| formula | space group | case | functional | result | experiment |
|---|---|---|---|---|---|
| Rh-Co-Cu-Al compound Rh2CoCuAl4 | R-3m | - | PET-OMat-S (machine-learned potential) | c44 36.59 GPa; Poisson's ratio (Voigt–Reuss–Hill average) 0.404; polycrystalline longitudinal sound velocity 5.491 km s⁻¹; transverse wave speed cT in a polycrystalline solid 2.208 km s⁻¹; Debye temperature from elastic constants 316.1 K | - |
| Ti5Mo4Ru | P4/mmm | - | MACE-MPA-0 (machine-learned potential) | c44 13.53 GPa; Poisson's ratio (Voigt–Reuss–Hill average) 0.417; polycrystalline longitudinal sound velocity 4.806 km s⁻¹; transverse wave speed cT in a polycrystalline solid 1.810 km s⁻¹; Debye temperature from elastic constants 244.5 K | - |
| Zr6GaAl | P-6m2 | - | MACE-MPA-0 (machine-learned potential) | c44 50.00 GPa; Poisson's ratio (Voigt–Reuss–Hill average) 0.362; polycrystalline longitudinal sound velocity 4.859 km s⁻¹; transverse wave speed cT in a polycrystalline solid 2.260 km s⁻¹; Debye temperature from elastic constants 275.6 K | - |
| Ir-Ni-Ga compound IrNi12Ga3 | P4/mmm | - | MACE-MPA-0 (machine-learned potential) | c44 114.8 GPa; Poisson's ratio (Voigt–Reuss–Hill average) 0.309; polycrystalline longitudinal sound velocity 5.463 km s⁻¹; transverse wave speed cT in a polycrystalline solid 2.872 km s⁻¹; Debye temperature from elastic constants 422.7 K | - |
| Ru-Cu compound RuCu8 | I4/mmm | - | PET-OMat-S (machine-learned potential) | c44 86.31 GPa; Poisson's ratio (Voigt–Reuss–Hill average) 0.355; polycrystalline longitudinal sound velocity 4.870 km s⁻¹; transverse wave speed cT in a polycrystalline solid 2.308 km s⁻¹; Debye temperature from elastic constants 336.3 K | - |
| ScPtPd2 | P4/mmm | - | SevenNet-0 (machine-learned potential) | c44 52.49 GPa; Poisson's ratio (Voigt–Reuss–Hill average) 0.368; polycrystalline longitudinal sound velocity 4.186 km s⁻¹; transverse wave speed cT in a polycrystalline solid 1.911 km s⁻¹; Debye temperature from elastic constants 253.8 K | - |
| W2Fe3Sb (tungsten iron antimonide) | P6_3/mmc | - | PET-OMat-S (machine-learned potential) | c44 65.80 GPa; Poisson's ratio (Voigt–Reuss–Hill average) 0.334; polycrystalline longitudinal sound velocity 4.869 km s⁻¹; transverse wave speed cT in a polycrystalline solid 2.429 km s⁻¹; Debye temperature from elastic constants 338.2 K | - |
| BaBi2O4 (barium bismuth oxide) | R-3m | - | MACE-MPA-0+D3(BJ) (machine-learned potential) | c44 9.50 GPa; Poisson's ratio (Voigt–Reuss–Hill average) 0.393 | - |
| BaTa4S6 (barium tantalum sulfide) | P4/mmm | - | SevenNet-0 (machine-learned potential) | c44 31.33 GPa; Poisson's ratio (Voigt–Reuss–Hill average) 0.323; polycrystalline longitudinal sound velocity 4.345 km s⁻¹; transverse wave speed cT in a polycrystalline solid 2.223 km s⁻¹; Debye temperature from elastic constants 273.8 K | - |
| Ti-Pd compound TiPd | P4/nmm | - | PET-MAD-S 1.6 (machine-learned potential) | c44 79.80 GPa; Poisson's ratio (Voigt–Reuss–Hill average) 0.331 | - |
| CsNaZn2P2 (cesium sodium zinc phosphide) | P4mm | - | MACE-MPA-0 (machine-learned potential) | c44 4.54 GPa; Poisson's ratio (Voigt–Reuss–Hill average) 0.339 | - |
| Y2Zn2Cd | P4/mbm | on the lattice of Y2Zn2In | r²SCAN | c44 49.41 GPa; Poisson's ratio (Voigt–Reuss–Hill average) 0.258; polycrystalline longitudinal sound velocity 4.340 km s⁻¹; transverse wave speed cT in a polycrystalline solid 2.477 km s⁻¹; Debye temperature from elastic constants 289.6 K | - |
| AuCu3-type YSn3 | Pm-3m | - | PBEsol | c44 32.17 GPa; Poisson's ratio (Voigt–Reuss–Hill average) 0.359; polycrystalline longitudinal sound velocity 3.535 km s⁻¹; transverse wave speed cT in a polycrystalline solid 1.656 km s⁻¹; Debye temperature from elastic constants 189.7 K | Debye temperature = 210 K (calorimetric) |
| ordered Ta0.5Nb0.5N | P3m1 | - | PET-MAD-S 1.6 (machine-learned potential) | c44 36.66 GPa; Poisson's ratio (Voigt–Reuss–Hill average) 0.386; polycrystalline longitudinal sound velocity 5.752 km s⁻¹; transverse wave speed cT in a polycrystalline solid 2.476 km s⁻¹; Debye temperature from elastic constants 354.7 K | - |
| Ca-La-Mg compound CaLaMg | I4mm | - | SevenNet-l3i5 (machine-learned potential) | c44 14.20 GPa; Poisson's ratio (Voigt–Reuss–Hill average) 0.332; polycrystalline longitudinal sound velocity 3.520 km s⁻¹; transverse wave speed cT in a polycrystalline solid 1.763 km s⁻¹; Debye temperature from elastic constants 180.7 K | - |
| ZrV3O6 (zirconium vanadium oxide) | R-3 | - | MACE-MPA-0 (machine-learned potential) | c44 48.81 GPa; Poisson's ratio (Voigt–Reuss–Hill average) 0.339; polycrystalline longitudinal sound velocity 6.658 km s⁻¹; transverse wave speed cT in a polycrystalline solid 3.285 km s⁻¹; Debye temperature from elastic constants 458.0 K | - |
| HfMo3W2N6 (hafnium molybdenum tungsten nitride) | P3m1 | - | MACE-MPA-0 (machine-learned potential) | c44 177.4 GPa; Poisson's ratio (Voigt–Reuss–Hill average) 0.294; polycrystalline longitudinal sound velocity 7.013 km s⁻¹; transverse wave speed cT in a polycrystalline solid 3.791 km s⁻¹; Debye temperature from elastic constants 578.1 K | - |
| Nb-Cr-Al compound NbCr4Al3 | P4/mmm | - | MACE-MPA-0 (machine-learned potential) | c44 84.97 GPa; Poisson's ratio (Voigt–Reuss–Hill average) 0.254; polycrystalline longitudinal sound velocity 6.510 km s⁻¹; transverse wave speed cT in a polycrystalline solid 3.737 km s⁻¹; Debye temperature from elastic constants 506.6 K | - |
| Sc5YGaN7 (scandium yttrium gallium nitride) | R3m | - | PET-OMat-S (machine-learned potential) | c44 91.40 GPa; Poisson's ratio (Voigt–Reuss–Hill average) 0.258; polycrystalline longitudinal sound velocity 8.190 km s⁻¹; transverse wave speed cT in a polycrystalline solid 4.677 km s⁻¹; Debye temperature from elastic constants 681.2 K | - |
| RbGaAsH | P6_3mc | on the lattice of RbAlAsH | MACE-MPA-0+D3(BJ) (machine-learned potential) | c44 22.13 GPa; Poisson's ratio (Voigt–Reuss–Hill average) 0.258; polycrystalline longitudinal sound velocity 3.845 km s⁻¹; transverse wave speed cT in a polycrystalline solid 2.196 km s⁻¹; Debye temperature from elastic constants 256.9 K | - |
| MoCo3Si2 (molybdenum cobalt silicide) | P4/mmm | on the lattice of MoRu3Si2 | SevenNet-l3i5 (machine-learned potential) | c44 40.32 GPa; Poisson's ratio (Voigt–Reuss–Hill average) 0.374; polycrystalline longitudinal sound velocity 3.544 km s⁻¹; transverse wave speed cT in a polycrystalline solid 1.591 km s⁻¹; Debye temperature from elastic constants 224.5 K | - |
| Ag2Cu2TiS4 | I-42m | - | PET-OMat-S (machine-learned potential) | c44 20.81 GPa; Poisson's ratio (Voigt–Reuss–Hill average) 0.319; polycrystalline longitudinal sound velocity 4.404 km s⁻¹; transverse wave speed cT in a polycrystalline solid 2.270 km s⁻¹; Debye temperature from elastic constants 278.0 K | - |
| Cd5Zn2Se7 | R3m | - | Stillinger-Weber (force field) | c44 25.53 GPa; Poisson's ratio (Voigt–Reuss–Hill average) 0.276; polycrystalline longitudinal sound velocity 4.153 km s⁻¹; transverse wave speed cT in a polycrystalline solid 2.310 km s⁻¹; Debye temperature from elastic constants 258.1 K | - |
| Nb-Ni compound Nb2Ni | I4/mcm | - | PET-OMat-S (machine-learned potential) | c44 59.11 GPa; Poisson's ratio (Voigt–Reuss–Hill average) 0.358; polycrystalline longitudinal sound velocity 5.548 km s⁻¹; transverse wave speed cT in a polycrystalline solid 2.609 km s⁻¹; Debye temperature from elastic constants 348.6 K | - |